Simulation summary

crystal & symmetry & system & measured & functional & remark & computed bandgap energy [eV] \\
\hline
Zr2Ni2AlSb & I-42d & - & - & TASK & - & 0.87 \\
Hf2Ti2SSe7 & P3m1 & +2% biaxial strain in the (0001) plane & - & rVV10 & - & 0.00 \\
SnPb$_{2}$S$_{3}$ & Immm & +1% (010) biaxial strain & - & LDA & doubtful: the gap is so narrow that the bands may be crossed or inverted & 0.02 \\
ZnPd$_{3}$Fe$_{2}$ & P4/mmm & - & - & HSE06 & - & 0.00 \\
Pb3Sn2SeTe4 & R-3m & +1.6% biaxial strain in the (11-20) plane & - & LDA (VWN) & - & 0.20 \\
NbInF$_{6}$ & Fm$\bar{3}$m & - & - & AM05 & - & 3.10 \\
RhK$_{2}$CsCl$_{6}$ & R$\bar{3}$ & under 6 GPa pressure & - & PBEsol & - & 1.77 \\
K$_2$PbSnP$_2$ & No. 156 & - & - & PBEsol & - & 0.64 \\
Ca3SiF2 & Cmcm & - & - & r2SCAN & - & 1.35 \\
magnesium aluminate spinel & Fd$\bar{3}$m & +2.4% strain along [111], no Poisson relaxation & - & RS-DDH & - & 8.43 \\
Sc$_{5}$C$_{3}$N & P6$_{3}$mc & - & - & HSE06 & - & 0.68 \\
WF5 & C2/c & +2.4% biaxial strain in the (001) plane & - & rVV10 & - & 0.00 \\
ordered CdGe$_{0.5}$Si$_{0.5}$As$_{2}$ & I$\bar{4}$ & under 3 GPa pressure & - & HSE06 & - & 1.20 \\
chalcopyrite lithium gallium selenide & - & - & band gap 3.4 eV (powder, optical band gap) & HSE06 & - & 3.18 \\
Ga$_{2}$InAs$_{2}$Sb & Cm & - & - & optB86b-vdW & - & 0.00 \\
ordered Mg$_{0.25}$Cd$_{0.75}$Ge$_{2}$ & R$\bar{3}$m & - & - & HSE06 & - & 0.00 \\
ordered Ge$_{0.5}$Si$_{2.5}$C & R3m & - & - & r2SCAN & - & 0.00 \\
LiTa$_{2}$ & P2$_{1}$/m & under 10 GPa pressure & - & PBEsol & - & 0.00 \\
Rb2K2Sr3CaBi4 & Fmm2 & - & - & DD-r²SCANH & - & 1.76 \\
MgSr$_{4}$AsP$_{7}$ & Cm & - & - & HSE06 & - & 1.66 \\
PbOsNbLi & F$\bar{4}$3m & - & - & M11 & - & 5.15 \\
GeSi5N8 & F-43m & - & - & DD-r²SCANH & - & 5.47 \\
Sc3As2S & P-3m1 & +2.4% biaxial strain in the (0001) plane & - & HSE06 & - & 0.00 \\
MgSO4 & Cmcm & at 5 GPa & - & PBEsol & - & 5.93 \\
AlInCaCl$_{4}$F$_{2}$ & C2 & - & - & HSE06 & - & 5.38 \\
ordered BaMg$_{0.5}$Cd$_{1.5}$Ge$_{2}$ & C222 & -0.5% (001) biaxial strain & - & PBEsol+D3(BJ) & - & 0.00 \\
HgTl2PbBr4 & C2/m & - & - & SOGGA & - & 1.76 \\
ordered Ga$_{0.25}$Al$_{0.75}$P$_{0.25}$As$_{0.75}$ & Amm2 & +1.5% (001) biaxial strain & - & M05-2X & - & 3.87 \\
Ge3Bi2SeTe5 & R3m & - & - & HSE03 & - & 0.00 \\
Li2ZnSi & F-43m & - & - & HSE06 & - & 0.57 \\
WReS3Te & P3m1 & +1.12% shear strain between [0001] and [1-100] & - & HSE06+D3(BJ) & - & 0.00 \\
PtV$_{3}$Hf$_{2}$ & R$\bar{3}$m & - & - & PBEsol+DMFT & - & 0.00 \\